Simulation summary

PET-MAD-S 1.6 (machine-learned potential) run on Ca3SiO (Pnma) finished: volume per atom = 21 A^3/atom [experiment: volume 20.98 Å³/atom (diffraction)]
vdW-DF-C09 run on Ba2SrHf3O9 (Cmmm) finished: volume per atom = 14 A^3/atom
DFT-LDA run on HgAsSb (P3m1), -1% biaxial strain in the (0001) plane (remark: doubtful: it relaxed to a cell whose proportions differ from the given one's by over 8%) finished: volume per atom = 24 A^3/atom
WC run on Ba5P2OSe (P4/mmm) finished: volume per atom = 33 A^3/atom
DFT (PBEsol) run on V5NiGe4 (Pm) finished: volume per atom = 15 A^3/atom
PET-OMat-S (machine-learned potential) run on TbPtC2 (Amm2), +2% uniaxial strain parallel to [100] finished: volume per atom = 14 A^3/atom
DFT (PBEsol) run on SrAg2AlSe4 (I222) finished: volume per atom = 24 A^3/atom
DFT (PBEsol) run on CdHgSTe (P3m1), biaxially strained by +0.5% in the (11-20) plane finished: volume per atom = 30 A^3/atom